Calculated properties

PBE run on WGeSi in Cmcm finished: calculated bandgap energy = 0.00 eV
PBEsol run on trigonal Cs2CdHgBr6 in P-3m1 finished: mass per unit volume = 5.148 g/cc, mean NN distance = 2.983 Å, unit-cell parameter a = 7.632 Å, c lattice constant = 6.767 Å, mean Cd–neighbor distance (6 nearest neighbors) = 2.769 Å, mean Hg–neighbor distance (6 nearest neighbors) = 2.811 Å
PBEsol run on 3C-silicon carbide in F-43m, Sb replacing C (SbC), 1 in 27 finished: unit-cell parameter a = 4.416 Å, doped-site bond distance d_avg, averaged over the 4 nearest neighbours = 2.316 Å, change in average atomic volume = 3.976 %
r2SCAN run on melilite-type La2Si3N4O3, (100) slab, 11.7 Å film (remark: doubtful: it includes the strain energy of another functional's geometry) finished: surface energy = 2.38 J/m²
PBEsol run on cubic YTh3N4 in Pm-3m finished: calculated bandgap energy = 0.00 eV
r2SCAN run on CaF2, (111) film, about 13 Å thick, with Cl for the outermost F finished: CBM depth below vacuum = 2.97 eV
PET-MAD-S 1.6 (machine-learned potential) run on tetragonal VIr3 in I4/mmm finished: volume per atom = 13.9 Å³/atom; vs experimental value: VIr3 (Pm-3m): volume = 13.85 Å³/atom (diffraction)
PBEsol run on K3NaTeSeO6 in P3 finished: bulk modulus B = 28 GPa
HSE06@PBE run on MgCdTe2 in I-42d, (110) surface, 6.9 Å film finished: calculated lowest direct band-gap energy E_dir = 2.700 eV
PBEsol run on tetragonal Nb4CoP in P4/mcc, neutral Co-site vacancy (VCo), 24-atom cell, from the pure elements (remark: doubtful: it includes the strain energy of another functional's geometry) finished: ΔE_f = 2.99 eV
r2SCAN run on tetragonal MnCoAl2 in P4/mmm, (110) slab, 4.0 Å film (remark: doubtful: it includes the strain energy of another functional's geometry) finished: surface energy = 2.01 J/m²
PBEsol run on platinum ditelluride, Bi replacing Pt (BiPt) in a sheet, 1 in 12 finished: IP = 4.80 eV
LAK run on orthorhombic titanium orthosilicate in Imm2, (110) slab, 14.6 Å film finished: CBM depth below vacuum = 5.52 eV
MS2 run on CuPt-ordered GaAlAs2 in R3m, (11-20) slab, 8.1 Å film finished: calculated bandgap energy = 1.34 eV
PBEsol run on orthorhombic GaAl2Sb3 in Imm2, (100) slab, 4.4 Å film finished: surface energy = 0.52 J/m²
HSE06@PBE run on GaAl4P4As in Cm finished: calculated bandgap energy = 2.17 eV
PET-OMAD-S (machine-learned potential) run on ZrTaN2 in P-6m2, (11-20) surface, 6.1 Å film finished: surface energy = 2.55 J/m²
PBE run on KZnP in P63/mmc, neutral K vacancy, under -1% of biaxial strain in the (0001) plane, 24-atom cell finished: average outward displacement of the defect's nearest neighbors = 0.002 Å, largest displacement of a host atom = 0.073 Å
GFN1-xTB (tight binding) run on cubic Pb4Te3Se in Pm-3m finished: volume per atom = 29.3 Å³/atom
PBE run on Zr3Ga2 in P4/mbm, (100) surface, 7.4 Å film finished: surface energy = 1.97 J/m²
PBEsol run on NbSe2, neutral Se vacancy in a sheet, 36-atom cell, Nb-rich (remark: doubtful) finished: ΔE_f = 0.23 eV
MACE-MPA-0 (machine-learned potential) run on rhombohedral W3Mo in R-3m, (0001) slab, 3.7 Å film finished: surface energy = 3.29 J/m²
PBE+D3 run on P-gold(I) bromide, Cd replacing Au (CdAu), under +1.2% of biaxial strain in the (001) plane, 12.5% Cd (remark: doubtful) finished: net spin magnetic moment per cell = 0.112 μB, largest local magnetic moment (spin contribution) = 0.057 μB
PBE run on rock-salt TiN in Fm-3m, (110) surface, 7.5 Å film finished: mean NN distance = 2.028 Å, distance between the top and bottom atomic planes of the slab = 5.931 Å, shortest interatomic contact = 1.983 Å
HSEsol run on SrBiSbO6 in P312 finished: calculated bandgap energy = 3.20 eV
PBEsol run on tetragonal HfTaC2 in P-4m2 finished: volume per atom = 14.6 Å³/atom
PBEsol run on orthorhombic BaCaGa4O8 in Imm2, neutral H interstitial defect (H_i), 28-atom cell, from the pure elements finished: ΔE_f = 1.48 eV
BLYP run on hexagonal Ba3N in P6_3/mcm, Y replacing Ba (YBa), 1 in 18 finished: N(E) within ~0.4 eV of E_F = 0.729 states/eV per atom
PBE+D3(BJ) run on trigonal In2GaSe4 in P3m1, two-dimensional crystal, 1 layer finished: mean NN distance = 2.580 Å, distance between the outermost atomic planes = 10.33 Å, unit-cell parameter a = 4.077 Å
r2SCAN run on rhombohedral GeSi3 in R3m, neutral Si-site vacancy (VSi) (next to 3 Ge and 1 Si), 28-atom cell (remark: doubtful) finished: net spin magnetic moment per cell = 0.222 μB, largest local magnetic moment (spin contribution) = 0.105 μB
PBEsol run on SiGe in P-6m2, neutral Ge vacancy (next to 4 Ge), 32-atom cell finished: calculated electronic gap between occupied and empty levels = 0.000 eV
PBEsol run on hcp Al in P63/mmc finished: volume per atom = 16.4 Å³/atom; vs experimental value: Al (Fm-3m): volume = 16.41 Å³/atom (diffraction)